Simulation summary

Crystal	Symmetry	Method	Remark	Result	expt.
FePd	R-3m	MEAM (force field)	-	arithmetic mean of the Voigt and Reuss shear moduli 47.56 GPa; aggregate Young's modulus Y (VRH) 130.5 GPa; relative energy vs. the P3m1 polymorph -20.37 meV/atom; Hill-averaged Poisson ratio 0.372; aggregate compressional wave velocity VP 4.862 km s⁻¹; aggregate shear-wave velocity VS 2.198 km s⁻¹	-
Ni4N	P-43m, no. 215	MACE-MPA-0 (machine-learned potential)	-	arithmetic mean of the Voigt and Reuss shear moduli 14.68 GPa; aggregate Young's modulus Y (VRH) 42.81 GPa; stiffness matrix element C11 191.3 GPa; stiffness matrix element C12 158.5 GPa; stiffness matrix element C44 13.65 GPa; Hill-averaged Poisson ratio 0.458	-
InBPAs	R3m, no. 160	PET-OMat-S (machine-learned potential)	-	arithmetic mean of the Voigt and Reuss shear moduli 41.94 GPa; aggregate Young's modulus Y (VRH) 105.6 GPa; stiffness matrix element C11 114.7 GPa; stiffness matrix element C12 37.72 GPa; stiffness matrix element C13 46.84 GPa; stiffness matrix element C33 186.4 GPa	-
4H-Ge	P63/mmc	GFN1-xTB (tight binding)	-	arithmetic mean of the Voigt and Reuss shear moduli 31.02 GPa; aggregate Young's modulus Y (VRH) 81.04 GPa; stiffness matrix element C11 113.8 GPa; stiffness matrix element C12 53.29 GPa; stiffness matrix element C13 42.36 GPa; stiffness matrix element C33 123.9 GPa	Ge (Fd-3m): shear modulus 54.8 GPa, Young's modulus 138 GPa
CdHgTe2	P3m1	SevenNet-0 (machine-learned potential)	-	arithmetic mean of the Voigt and Reuss shear moduli 9.49 GPa; aggregate Young's modulus Y (VRH) 26.05 GPa; stiffness matrix element C11 46.55 GPa; stiffness matrix element C12 29.93 GPa; stiffness matrix element C13 24.28 GPa; stiffness matrix element C33 56.57 GPa	-
Li2CdMn3O8	R-3m, no. 166	MACE-MPA-0 (machine-learned potential)	-	arithmetic mean of the Voigt and Reuss shear moduli 45.88 GPa; aggregate Young's modulus Y (VRH) 118.2 GPa; stiffness matrix element C11 226.2 GPa; stiffness matrix element C12 83.35 GPa; stiffness matrix element C13 35.33 GPa; stiffness matrix element C33 128.4 GPa	-
In2GaAs3	P3m1, no. 156	DFT-LDA	-	arithmetic mean of the Voigt and Reuss shear moduli 31.58 GPa; aggregate Young's modulus Y (VRH) 81.09 GPa; stiffness matrix element C11 108.8 GPa; stiffness matrix element C12 40.71 GPa; stiffness matrix element C13 35.44 GPa; stiffness matrix element C33 122.2 GPa	-
B4PN3	P-43m, no. 215	MACE-MPA-0 (machine-learned potential)	-	arithmetic mean of the Voigt and Reuss shear moduli 102.8 GPa; aggregate Young's modulus Y (VRH) 267.1 GPa; stiffness matrix element C11 309.0 GPa; stiffness matrix element C12 178.5 GPa; stiffness matrix element C44 139.4 GPa; Hill-averaged Poisson ratio 0.299	-
dhcp Al	-	SevenNet-0 (machine-learned potential)	-	arithmetic mean of the Voigt and Reuss shear moduli 22.65 GPa; aggregate Young's modulus Y (VRH) 62.03 GPa; stiffness matrix element C11 113.0 GPa; stiffness matrix element C12 64.87 GPa; stiffness matrix element C13 63.62 GPa; stiffness matrix element C33 102.4 GPa	Al (Fm-3m): shear modulus 27 GPa (291 K), Young's modulus 70 GPa (bulk)
GaAlPSb	Pmm2, no. 25	DFT-LDA	-	arithmetic mean of the Voigt and Reuss shear moduli 38.83 GPa; aggregate Young's modulus Y (VRH) 98.49 GPa; Hill-averaged Poisson ratio 0.268; hardness (Vickers, empirical estimate) 5.863 GPa; aggregate compressional wave velocity VP 5.308 km s⁻¹	-
zinc blende SiGe	F-43m, no. 216	DFT (PBE)	-	arithmetic mean of the Voigt and Reuss shear moduli 55.31 GPa; aggregate Young's modulus Y (VRH) 133.1 GPa; stiffness matrix element C11 130.4 GPa; stiffness matrix element C12 46.82 GPa; stiffness matrix element C44 66.72 GPa	-
CsBiZr2O6	P4/mmm, no. 123	SevenNet-l3i5 (machine-learned potential)	-	arithmetic mean of the Voigt and Reuss shear moduli 66.23 GPa; aggregate Young's modulus Y (VRH) 172.4 GPa; stiffness matrix element C11 244.3 GPa; stiffness matrix element C12 93.62 GPa; stiffness matrix element C13 81.70 GPa; stiffness matrix element C33 305.5 GPa	-
Pt7Cu	Fm-3m, no. 225	PET-OMat-S (machine-learned potential)	-	arithmetic mean of the Voigt and Reuss shear moduli 54.97 GPa; aggregate Young's modulus Y (VRH) 152.0 GPa; stiffness matrix element C11 264.9 GPa; stiffness matrix element C12 192.2 GPa; stiffness matrix element C44 72.56 GPa; Hill-averaged Poisson ratio 0.383	-
cubic BAs	-	GFN1-xTB (tight binding)	-	arithmetic mean of the Voigt and Reuss shear moduli 129.0 GPa; aggregate Young's modulus Y (VRH) 304.2 GPa; stiffness matrix element C11 289.8 GPa; stiffness matrix element C12 91.95 GPa; stiffness matrix element C44 154.1 GPa	shear modulus 128 GPa (zinc blende, single crystal, from measured elastic constants), Young's modulus 388 GPa (cubic, single crystal), C11 285 GPa (zinc blende, single crystal, surface acoustic waves and picosecond ultrasonics), C12 76 GPa (single crystal, 295 K, picosecond interferometry), C44 149 GPa (cubic, single crystal, 298 K)
CdCl2-type NiCl2	R-3m	r2SCAN+rVV10	-	arithmetic mean of the Voigt and Reuss shear moduli 18.19 GPa; aggregate Young's modulus Y (VRH) 45.81 GPa; stiffness matrix element C11 107.5 GPa; stiffness matrix element C12 29.72 GPa; stiffness matrix element C13 9.88 GPa; stiffness matrix element C33 30.46 GPa	-
Ba3ZrSn2O9	P4/mmm, no. 123	SevenNet-l3i5 (machine-learned potential)	-	arithmetic mean of the Voigt and Reuss shear moduli 89.58 GPa; aggregate Young's modulus Y (VRH) 222.4 GPa; Hill-averaged Poisson ratio 0.241; aggregate compressional wave velocity VP 6.327 km s⁻¹; aggregate shear-wave velocity VS 3.696 km s⁻¹; Debye characteristic temperature from elastic data 495.6 K	-
zinc blende CdS	F-43m, no. 216	optB88-vdW	-	arithmetic mean of the Voigt and Reuss shear moduli 15.99 GPa; aggregate Young's modulus Y (VRH) 43.91 GPa; stiffness matrix element C11 69.29 GPa; stiffness matrix element C12 51.79 GPa; stiffness matrix element C44 23.93 GPa	CdS (P63mc): shear modulus 15 GPa, Young's modulus 45 GPa
Al2PAs	Cm, no. 8	GFN1-xTB (tight binding)	-	arithmetic mean of the Voigt and Reuss shear moduli 33.60 GPa; aggregate Young's modulus Y (VRH) 86.77 GPa	-
Nb4CN3	Pmmm, no. 47	SevenNet-0 (machine-learned potential)	-	arithmetic mean of the Voigt and Reuss shear moduli 69.13 GPa; aggregate Young's modulus Y (VRH) 192.4 GPa	-
MgCr4O8	F-43m	MACE-MPA-0 (machine-learned potential)	-	arithmetic mean of the Voigt and Reuss shear moduli 40.44 GPa; aggregate Young's modulus Y (VRH) 107.9 GPa; stiffness matrix element C11 152.8 GPa; stiffness matrix element C12 86.02 GPa; stiffness matrix element C44 45.98 GPa	-
Ga2MoO6	P42/mnm, no. 136	CHGNet 0.3.0 (machine-learned potential)	-	arithmetic mean of the Voigt and Reuss shear moduli 64.34 GPa; aggregate Young's modulus Y (VRH) 168.3 GPa; stiffness matrix element C11 184.2 GPa; stiffness matrix element C12 118.6 GPa; stiffness matrix element C13 105.2 GPa; stiffness matrix element C33 315.5 GPa	-
InAlPBi	Pmm2	r2SCAN meta-GGA	doubtful	arithmetic mean of the Voigt and Reuss shear moduli 27.79 GPa; aggregate Young's modulus Y (VRH) 71.48 GPa; Hill-averaged Poisson ratio 0.286; aggregate compressional wave velocity VP 4.088 km s⁻¹; aggregate shear-wave velocity VS 2.238 km s⁻¹; Debye characteristic temperature from elastic data 243.0 K	-
stishovite (SiO2)	-	DFT (PBE)	-	arithmetic mean of the Voigt and Reuss shear moduli 201.6 GPa; aggregate Young's modulus Y (VRH) 484.3 GPa; stiffness matrix element C11 391.4 GPa; stiffness matrix element C12 164.4 GPa; stiffness matrix element C13 176.3 GPa	shear modulus 228 GPa (Brillouin scattering), Young's modulus 536.16 GPa (stishovite, 298 K, isotropic aggregate average from single-crystal elastic constants), C11 453 GPa (stishovite (rutile structure), 298 K), C12 199 GPa (single crystal, Brillouin scattering), C13 203 GPa (stishovite (rutile structure), 298 K)
CoCuAl2	R3m, no. 160	EAM (force field)	doubtful: it relaxed to a cell whose proportions differ from the given one's by over 8%	arithmetic mean of the Voigt and Reuss shear moduli 34.79 GPa; aggregate Young's modulus Y (VRH) 92.20 GPa; stiffness matrix element C11 138.1 GPa; stiffness matrix element C12 63.05 GPa; stiffness matrix element C13 57.95 GPa; stiffness matrix element C33 158.3 GPa	-
PtVSi	F-43m, no. 216	PET-OMat-S (machine-learned potential)	-	arithmetic mean of the Voigt and Reuss shear moduli 33.90 GPa; aggregate Young's modulus Y (VRH) 94.97 GPa; stiffness matrix element C11 234.1 GPa; stiffness matrix element C12 122.6 GPa; stiffness matrix element C44 24.00 GPa; Hill-averaged Poisson ratio 0.401	-
Mg2CdZnS4	P4/mmm, no. 123	SevenNet-l3i5 (machine-learned potential)	-	arithmetic mean of the Voigt and Reuss shear moduli 34.81 GPa; aggregate Young's modulus Y (VRH) 90.47 GPa; stiffness matrix element C11 113.7 GPa; stiffness matrix element C12 56.83 GPa; stiffness matrix element C13 55.36 GPa; stiffness matrix element C33 114.5 GPa	-
ScNbFe4	F-43m, no. 216	SevenNet-0 (machine-learned potential)	-	arithmetic mean of the Voigt and Reuss shear moduli 53.13 GPa; aggregate Young's modulus Y (VRH) 144.0 GPa; stiffness matrix element C11 218.3 GPa; stiffness matrix element C12 139.9 GPa; stiffness matrix element C44 65.10 GPa; Hill-averaged Poisson ratio 0.355	-
Fe3HgC	Pm-3m, no. 221	PET-OMat-S (machine-learned potential)	-	arithmetic mean of the Voigt and Reuss shear moduli 65.33 GPa; aggregate Young's modulus Y (VRH) 173.8 GPa; stiffness matrix element C11 283.1 GPa; stiffness matrix element C12 114.9 GPa; stiffness matrix element C44 55.12 GPa	-
WMoSe4	P-6m2, no. 187	rev-vdW-DF2	-	arithmetic mean of the Voigt and Reuss shear moduli 36.40 GPa; aggregate Young's modulus Y (VRH) 87.86 GPa; stiffness matrix element C11 184.0 GPa; stiffness matrix element C12 39.91 GPa; stiffness matrix element C13 11.67 GPa	-
TlI	Fm-3m	r2SCAN+rVV10	-	arithmetic mean of the Voigt and Reuss shear moduli 6.67 GPa; aggregate Young's modulus Y (VRH) 17.84 GPa; relative energy vs. the Cmcm polymorph 17.17 meV/atom; Hill-averaged Poisson ratio 0.337	-
In2Sc3N5	C2/m, no. 12	MACE-MPA-0 (machine-learned potential)	-	arithmetic mean of the Voigt and Reuss shear moduli 115.1 GPa; aggregate Young's modulus Y (VRH) 283.7 GPa	-
w-InN	-	DFT (PBEsol)	-	arithmetic mean of the Voigt and Reuss shear moduli 53.98 GPa; aggregate Young's modulus Y (VRH) 143.0 GPa; stiffness matrix element C11 214.9 GPa; stiffness matrix element C12 107.1 GPa; stiffness matrix element C13 88.86 GPa; stiffness matrix element C33 222.6 GPa	C12 104 GPa (298 K); InN (P63mc): C11 225 GPa (film, grazing-incidence inelastic x-ray scattering), C13 108 GPa (film, grazing-incidence inelastic x-ray scattering), C33 265 GPa (film, grazing-incidence inelastic x-ray scattering)